Computed values

Compound	Symmetry	Case	Functional	Remark	Result	lab value
SnPbAl$_{4}$O$_{8}$	Pm, #6	-	r2SCAN meta-GGA	-	enthalpy of mixing ΔH$_{mix}$ from the Ama2 end members PbAl$_{2}$O$_{4}$ and SnAl$_{2}$O$_{4}$ -2.135 meV per atom	-
ordered Si$_{0.375}$Ge$_{0.625}$	P$\bar{4}$3m, #215	-	mBJ	-	calculated widest DOS gap near the Fermi level E$_{F}$ 0.928 eV; calculated occupied-unoccupied gap 0.928 eV	-
HfZrNbGeO$_{8}$	P222, #16	-	DFT-LDA	doubtful	electronic DOS in a window of about ±0.4 eV centered on the Fermi energy 0.228 states/eV per atom	-
rock-salt LaSb	Fm-3m	(001) surface, 6.5 Å film	DFT (PBE)	-	avg. NN distance r$_{NN}$ 3.208 Å; height difference between the highest and lowest nuclei in the film 3.381 Å; smallest interatomic separation 3.208 Å	-
Nb$_{2}$ZrTiO$_{8}$	I4/mmm, #139	-	WC	-	maximum local spin moment 0.509 Bohr magnetons	-
La2BiO2	I4/mmm	(101) surface, 3.9 Å film	DFT (PBEsol)	-	surface energy 0.79 J m⁻²	-
chalcopyrite CuAlS2	I-42d	(110) surface, 9.4 Å film	r2SCAN meta-GGA	-	E$_{vac}$ − E$_{VBM}$ 5.69 eV	-
Al2AsSb	P-4m2	neutral Al vacancy (next to 4 As), 32-atom cell	PBE+D3(BJ)	doubtful	total spin moment m$_{s}$ of the cell 0.198 Bohr magnetons; maximum local spin moment 0.039 Bohr magnetons	-
CoNiSi$_{4}$	P4/mmm, #123	neutral point defect $\mathrm{Si_{i}}$, 24-atom simulation cell, with respect to the elemental phases	DFT (PBE)	-	energy of formation 3.84 eV	-
TiNbCN(110) slab	P4/mmm, #123	slab thickness = 6.5 Å	r2SCAN meta-GGA	-	electron work function 3.26 eV	-
ordered W$_{0.25}$Mo$_{0.75}$Te$_{2}$	P$\bar{6}$m2, #187	neutral point defect $\mathrm{V_{Te}}$ (site 4 of 4), 36-atom simulation cell, with respect to the elemental phases	rVV10	-	energy of formation 1.91 eV	-
rock-salt TiC	Fm-3m	(110) surface, 15.3 Å film	DFT (PBE)	-	electronic DOS in a window of about ±0.2 eV centered on the Fermi energy 0.322 states/eV per atom	-
ZrSeTe	P3m1, #156	two-dimensional crystal, 2-layer slab	PBE+D3(BJ)	-	cleavage energy 0.48 J m⁻²	-
In$_{3}$GaAlSb$_{5}$	R3m, #160	point defect $\mathrm{Hf_{In}}$ (site 2 of 3), 1 of 12 replaced	r2SCAN meta-GGA	-	lattice parameter a 4.526 Å; length of lattice vector c 55.51 Å; average nearest-neighbor distance at the 4-coordinate dopant site 2.789 Å; relative change in volume per atom 0.158 %	-
Ge3N4	I-43d	-	HSE06@PBE	-	calculated E$_{gap}$ 3.32 eV	-
SnGe$_{2}$Si$_{3}$N$_{8}$	Pm, #6	neutral point defect $\mathrm{V_{N}}$ (site 1 of 8), 28-atom simulation cell, with respect to the elemental phases	DFT (PBEsol)	-	energy of formation 3.63 eV	-
Pb$_{3}$HgSeTe$_{3}$	Amm2, #38	-	MACE-MPA-0 (machine-learned potential)	without LO-TO splitting	highest optical phonon frequency at Γ 125 cm⁻¹	-
Ga$_{4}$PAs$_{2}$Sb	Pmm2, #25	neutral point defect $\mathrm{Sb_{As}}$ (site 2 of 2), 32 atoms per supercell	HSE06@PBE	-	calculated widest DOS gap near the Fermi level E$_{F}$ 1.010 eV; calculated occupied-unoccupied gap 1.010 eV	-
silver sulphide(100) slab	Cmcm, #63	slab thickness = 9.3 Å	DFT (PBEsol)	-	EA 4.19 eV	Ag2S (P21/c): electron affinity 3.66 eV
orthorhombic nickel germanide(010) slab	Pnma, #62	slab thickness = 6.9 Å	DFT (PBEsol)	-	avg. NN distance r$_{NN}$ 2.320 Å; height difference between the highest and lowest nuclei in the film 5.180 Å; smallest interatomic separation 2.307 Å	-
copper chromium disulfide	R3m, #160	point defect $\mathrm{Mn_{Cr}}$, 1 of 7 replaced	DFT-LDA	-	total spin moment m$_{s}$ of the cell 21.93 Bohr magnetons; maximum local spin moment 3.614 Bohr magnetons	-
In3GaTe4	I-42m	(100) surface, 12.4 Å film	SevenNet-l3i5 (machine-learned potential)	-	surface energy 0.07 J m⁻²	-
Al$_{2}$TaNbO$_{8}$	Immm, #71	-	DFT (PBE)	-	mass density 5.971 g/cm3; avg. NN distance r$_{NN}$ 1.957 Å; lattice parameter a 5.998 Å; b lattice parameter 6.428 Å; length of lattice vector c 6.576 Å; average distance d$_{avg}$ from Nb to the 6 nearest atoms 1.993 Å	-
BaSrTiHfO$_{6}$(100) slab	I$\bar{4}$, #82	slab thickness = 5.7 Å	DFT (PBEsol)	-	surface energy 1.01 J m⁻²	-
InGaS$_{3}$(010) slab	Cm, #8	slab thickness = 7.6 Å	r2SCAN+D3(BJ)	-	E$_{vac}$ − E$_{VBM}$ 6.53 eV	-
Fe$_{2}$CoPt(001) slab	Cmcm, #63	slab thickness = 8.1 Å	WC	doubtful: it includes the strain energy of another functional's geometry	surface energy 2.25 J m⁻²	-
HfZrSi$_{2}$O$_{8}$	I$\bar{4}$, #82	neutral point defect $\mathrm{V_{Si}}$ (site 2 of 2), 24 atoms per supercell	DFT (PBE)	-	total spin moment m$_{s}$ of the cell 4 Bohr magnetons; maximum local spin moment 0.431 Bohr magnetons	-
chromium niobate	I$\bar{4}$m2, #119	point defect $\mathrm{N_{O}}$ (next to 1 Cr and 2 Nb), 12.5% N-doped	r2SCAN meta-GGA	-	lattice parameter a 3.835 Å; length of lattice vector c 9.700 Å; average nearest-neighbor distance at the 3-coordinate dopant site 1.934 Å; relative change in volume per atom -0.869 %	-
Ti$_{4}$GaC$_{2}$Bi	P$\bar{6}$m2, #187	-	DFT (PBE)	-	electronic DOS in a window of about ±0.4 eV centered on the Fermi energy 0.563 states/eV per atom	-
ordered Pt$_{2}$Ge$_{0.25}$Si$_{0.75}$	C2/m, #12	point defect $\mathrm{Ga_{Si}}$ (site 1 of 2), 16.7% Ga-doped	r2SCAN meta-GGA	-	lattice parameter a 8.192 Å; b lattice parameter 11.34 Å; length of lattice vector c 4.095 Å; average nearest-neighbor distance at the 8-coordinate dopant site 2.526 Å; relative change in volume per atom 0.393 %	-
Pb$_{3}$SiGe$_{2}$C$_{6}$	P31m, #157	neutral point defect $\mathrm{C_{Ge}}$, 36 atoms per supercell	DFT (PBE)	-	average outward displacement of the defect's nearest neighbors -0.332 Å; maximum change in position of a host atom 0.378 Å	-
iron(II) selenide	P4/nmm, #129	two-dimensional crystal, 3-layer slab	DFT-LDA	doubtful	electron work function 4.46 eV	FeSe (P4/nmm): work function 5.05 eV (on the (001) face, by laser photoemission, on a cleaved crystal)